Within LDA, tetragonal V$_{3}$Si (trivanadium silicide) (P4/mmm, #123) is found to have a volume of 12 Å³ per atom. Experimentally, V3Si (Pm-3n) has a volume of 13.24 Å³/atom (diffraction).
monoclinic BiRb$_{2}$SbO$_{4}$ (C2, #5) was studied in r2SCAN+D3(BJ), where its energy of formation equals -1.6 eV per atom.